DFT results

CdPbGe₂P₄ [I4̄]; MS-B86bl; mean atomic volume 24.6 A^3/atom
AuSbO₂ [P2₁/m]; MACE-MPA-0 (machine-learned potential); mean atomic volume 17.4 A^3/atom
vanadium chromium boride VCrB₄ [Pmmm]; r2SCAN; mean atomic volume 7.8 A^3/atom
2H-SnS₂ [P3̄m1]; LDA; mean atomic volume 21.6 A^3/atom
Cd2HgS2Se [P1]; r2SCAN; mean atomic volume 23.6 A^3/atom
SrAl₂Si₂O₈ [P3̄]; r2SCAN+rVV10; mean atomic volume 13.6 A^3/atom
Au₂Al₂SSe₃ [C2]; SevenNet-l3i5+D3(BJ) (machine-learned potential); mean atomic volume 22.5 A^3/atom
lanthanum zirconium bismuth oxide LaZrBiO₆ [P312]; HSE06; mean atomic volume 15.1 A^3/atom
Ba₅N₂S₂ [C2/m]; mBEEF; mean atomic volume 30.2 A^3/atom
BaSr₃N₄Cl₂ [P1]; r2SCAN+D3(BJ)-ATM; mean atomic volume 20.5 A^3/atom
YAgSeS [Cm]; r2SCAN; mean atomic volume 24.8 A^3/atom
InAl₃Ga₃P₄Sb₃ [Cm]; r2SCAN+rVV10; mean atomic volume 24.2 A^3/atom
intermetallic V₂Ni₂PtPd [Pmm2], ε_biax = -0.5% in the (100) plane; r2SCAN+SOC; mean atomic volume 12.7 A^3/atom
CdIn₂Te₂Se₂ [C2]; LDA; mean atomic volume 30.7 A^3/atom
Ta3W2Cu [P4/mmm]; HISS; mean atomic volume 16.3 A^3/atom
ZrTiNb4Mo6 [C2/m]; optPBE-vdW; mean atomic volume 17.0 A^3/atom
cesium indium telluride CsInTe [P3m1]; SevenNet-0 (machine-learned potential); mean atomic volume 47.9 A^3/atom
Cu2MgSiO4 [C2/m]; vdW-DF; mean atomic volume 10.9 A^3/atom
hafnium titanium oxide HfTiO₄ [I4₁md]; r2SCAN; mean atomic volume 11.5 A^3/atom
magnesium cobalt oxide MgCoO₂ [P4/mmm]; SOGGA (remark: not the ground state); mean atomic volume 9.0 A^3/atom
Se [C2/m]; rev-vdW-DF2; mean atomic volume 28.5 A^3/atom; vs measured: Se (P21/c): volume 30.13 Å³/atom (diffraction)
intermetallic Sc₈In [I4/mmm]; PBEsol; mean atomic volume 23.2 A^3/atom
strontium silver phosphide SrAg₄P₂ [R3̄m]; PBEsol; mean atomic volume 19.0 A^3/atom
CB₄Cl₆O [R3m], pressurized to 4.5 GPa; r2SCAN+D3(BJ)-ATM; mean atomic volume 17.4 A^3/atom; vs measured: CB4Cl6O (R3m) at ambient pressure: volume 22.69 Å³/atom (292 K, diffraction)